Calculated properties

Within r²SCAN, tetragonal ordered Hf0.5Zr0.5Si [#123] (+2% axial strain in the [100] direction) is found to have a volume per atom of 19 Å³ per atom.
Within GGA-PBEsol, tetragonal Sn2ZnY [#129] (+1.2% axial strain in the [100] direction) is found to have a volume per atom of 23 Å³ per atom.
Within PET-OMat-S (machine-learned potential), rhombohedral Sn2MgPb2Se5 [#166] is found to have a volume per atom of 27 Å³ per atom.
trigonal ordered Hf1.5Zr0.5NTe [#156] was studied in MS-B86bl, where its volume per atom equals 17 Å³ per atom.
Within MACE-MPA-0 (machine-learned potential), Hf3Zr2VN6 [P3m1] is found to have a volume per atom of 11 Å³ per atom.
hexagonal AlNiPdTi [#187] ((10-10) plane strained biaxially by +2%) was studied in r²SCAN, where its volume per atom equals 15 Å³ per atom.
BaAg2As2 [I4/mmm] was studied in GGA-PBEsol, where its volume per atom equals 23 Å³ per atom. In the lab, it shows a volume of 23.02 Å³/atom (295 K, diffraction).
Fe5Si2Ge [I4/mmm] was studied in SevenNet-0 (machine-learned potential), where its volume per atom equals 11 Å³ per atom.
Within PET-OMAD-S+D3(BJ) (machine-learned potential), monoclinic ordered In0.5Ga1.5Se2Te [#8] is found to have a volume per atom of 26 Å³ per atom.
Hf3Ru4Sb [R-3m] was studied in GGA-PBEsol, where its volume per atom equals 16 Å³ per atom.
Rh2Co3 [I4/mmm] was studied in MACE-MPA-0 (machine-learned potential), where its volume per atom equals 12 Å³ per atom.
monoclinic VMg5O6 [#12] was studied in GGA-PBEsol, where its volume per atom equals 9 Å³ per atom.